- SSeSi, 2D sheet, bilayer, parallel stacking, Se over S: HSE06@PBE (remark: doubtful) EA 5.33 eV
- Ag3Au3InSn (P-6m2), 3 + 3 superlattice: r2SCAN meta-GGA (remark: doubtful: the average over energy may be far from the value at the Fermi level itself, and can even change the other way) density of states N(E) averaged over approximately EF ± 0.4 eV 0.280 states/eV per atom
- GePbSi2Ti4 (Pmmm), 1/1 superlattice: DFT (PBEsol) (remark: doubtful: the cell's symmetry or starting geometry may have kept it from a lower structure) density of states N(E) averaged over approximately EF ± 0.4 eV 0.739 states/eV per atom
- AlAsS2Se2 (P-4): PBE+rVV10L effective mass of electrons 0.69 mₑ
- In2Te3, 2D sheet: DFT-LDA density of states N(E) averaged over approximately EF ± 0.2 eV 0.415 states/eV per atom
- ordered Cd0.75Zn0.25S0.5Se0.5 (Pm): DFT (PBEsol) calculated energy band gap 0.64 eV
- CuPdSn2 (Pmma): PET-MAD-S 1.6 (machine-learned potential) incompressibility 90 GPa
- Bi2Te2S, sheet, two layers, turned 180°, Te over Te: RPBE+D3 calculated energy band gap 0.88 eV
- SeTeW, 2D sheet, two monolayers stacked with a 180° twist, tellurium above tungsten: HSE06 hybrid DFT calculated smallest direct gap 1.404 eV
- ordered ScAl0.5Ga0.5O3 (R3): MACE-MPA-0 (machine-learned potential) incompressibility 175 GPa
- diamond-cubic Ge: LAK volume per atom 24.3 Å³/atom; vs expt.: volume 22.64 Å³/atom (298 K, diffraction)
- CMoNTi2W (Pmm2), 2/2 superlattice: AM05 (remark: doubtful: it includes the strain energy of another functional's geometry) E_form -0.63 eV atom⁻¹